[GGA-PBEsol] Fe3PtN [R-3m], oxygen-for-nitrogen substitution, 1 out of 7: substitutional energy = -0.87 eV
[HSE06+D3(BJ)] ZrTe3 [P21/m], 2D form, 3 ML: calculated energy band gap = 0.00 eV; vs measured: bulk ZrTe3 (monoclinic, P21/m): band gap 0 eV (a metal, no gap)
[HSE] chalcopyrite AgAlSe2, lutetium-for-silver substitution, 1 out of 8: calculated max. energy gap near EF = 2.176 eV, calculated energy gap between occupied and unoccupied states = 0.000 eV; vs measured: undoped AgAlSe2 (I-42d): band gap 2.7 eV (powder, diffuse reflectance)
[HSE06+D3(BJ)] ScIn2Se4 [R-3m], sheet, 1 layer (remark: doubtful: it includes the strain energy of another functional's geometry): heat of formation = -0.92 eV/atom
[r2SCAN+SOC] HfAg [P4/nmm], (001) surface, 6.5 Å film: D(E) averaged from about 0.2 eV below to about 0.2 eV above EF = 1.776 states/eV per atom
[GGA-PBEsol] CaLa2ZrO6 [R-3], (10-10) surface, 5.2 Å film: electron affinity (EA) = 1.86 eV
[HSE] Ba2RhPdGa(100) slab [P4/nmm], slab thickness = 8.9 Å: calculated energy band gap = 0.00 eV
[r²SCAN] Sb2Te3, 2D form: electron affinity (EA) = 4.26 eV
[MACE-MPA-0 (machine-learned potential)] MgLaPt4Al2 [R-3m], silicon-for-aluminum substitution, 1 out of 8: substitutional energy = 0.68 eV
[r2SCAN+rVV10] Cs2Pt2NiSe4 [Fmmm], neutral nickel vacancy defect, relative to the pure elements, supercell of 36 atoms (remark: doubtful: it includes the strain energy of another functional's geometry): energy of formation = 1.58 eV
[PET-MAD-S 1.6 (machine-learned potential)] Sc4Au3Ge(10-10) slab [R-3m], slab thickness = 4.1 Å: γ_surf = 1.31 J m-2
[HSE] Ta3B4 [Immm], tin-for-tantalum substitution (7-fold site), 1 out of 15: D(E) averaged from about 0.4 eV below to about 0.4 eV above EF = 0.226 states/eV per atom
[HSE] Mg2Cd2Se3Te [C2], gallium-for-cadmium substitution, 1 out of 8: calculated max. energy gap near EF = 1.810 eV, calculated energy gap between occupied and unoccupied states = 0.000 eV
[HSE] Y10FeNiTe8 [P4/m]: D(E) averaged from about 0.4 eV below to about 0.4 eV above EF = 0.505 states/eV per atom, ω_max(Γ) of the simulation cell = 203.6 cm-1
[GGA-PBEsol] Mg5Sc3 [I4/mmm], neutral scandium vacancy defect (14-fold site), 32-atom supercell: D(E) averaged from about 0.4 eV below to about 0.4 eV above EF = 0.882 states/eV per atom
[r²SCAN] Ba2Au6ZnGa [R-3m], Al substituting for Ga, 1 in 4: D(E) averaged from about 0.4 eV below to about 0.4 eV above EF = 0.395 states/eV per atom